First-principles data

* SrSb₂SnO₆ in No. 146: evGW@r²SCAN computed smallest direct gap 5.185 eV
* rhombohedral Ca₃SiO₅ in No. 160, -3.6% biaxial strain in (101̄0), no Poisson relaxation: DFT-PBEsol average nearest-neighbor distance 1.911 Å, shortest Ca–X distance (X in the first shell) 2.235 Å, longest Ca–neighbour distance in the first coordination sphere 2.443 Å
* CaZr₂Ag₂ in No. 139: r²SCAN+SOC computed band gap 0.0 eV
* Ta2Mn in P21/m: DFT-PBEsol average DOS within approximately ±0.2 eV of the Fermi level 0.919 states/eV per atom, G_H 54.36 GPa, Young's modulus (Voigt–Reuss–Hill average) 151.0 GPa, isotropic Poisson ratio (VRH) 0.389, isotropic aggregate V_P 4.444 km/s, aggregate shear-wave velocity V_S 1.898 km/s
* Sc4InN5 in Immm: DFT (r2SCAN) conduction-band effective mass 0.34 m_e
* Mn₂RhGe in No. 123: r²SCAN+rVV10 average DOS within approximately ±0.2 eV of the Fermi level 0.445 states/eV per atom, average Fermi velocity 4.462 10⁵ m/s, electron spin polarization in an energy window around E_F -37.14 %, largest local magnetic moment (spin contribution) 3.798 Bohr magnetons
* CaMnSi2O6 in R-3, -3% uniaxial strain along [11-20]: SevenNet-l3i5 (machine-learned potential) V/N 13 Å³/atom; vs lab value: unstrained CaMnSi2O6 (C2/c): volume = 11.65 Å³/atom (diffraction)
* CrTiSi₃C₅ in No. 156, -1% (0001) biaxial strain: hybrid DFT (HSE06) magnetic moment per atom 0.2 μB per atom
* HgGeS in P3m1, +2.4% biaxial strain in the (0001) plane: DFT (LDA) (remark: doubtful: it relaxed to a cell whose proportions differ from the given one's by over 8%) average DOS within approximately ±0.2 eV of the Fermi level 0.188 states/eV per atom, average Fermi velocity 7.307 10⁵ m/s, energy difference ΔE with respect to the unstrained lattice 1.996 meV atom⁻¹, average of the two in-plane principal stresses (tension taken as positive) 0.095 GPa
* InSc in No. 123: DFT-PBEsol (remark: without LO-TO splitting) highest-frequency Γ mode without LO–TO splitting 205 1/cm
* orthorhombic PtGe, +1.5% (100) biaxial strain: DFT (r2SCAN) cell parameter a 5.690 Å, lattice constant b 3.773 Å, c-axis lattice parameter 6.206 Å, ρ 13.35 g/cm^3, average nearest-neighbor distance 2.480 Å, shortest Ge–X distance (X in the first shell) 2.480 Å; vs lab value: PtGe (Pnma): a = 5.75, b = 3.72, c = 6.11 Å (powder, X-ray diffraction, on the paper's own axes)
* Cs2Ca2AsSb in P4mm: DFT-PBEsol (remark: doubtful: two programs disagree under PBEsol) m_h* (harmonic average over directions) 1.539 m_e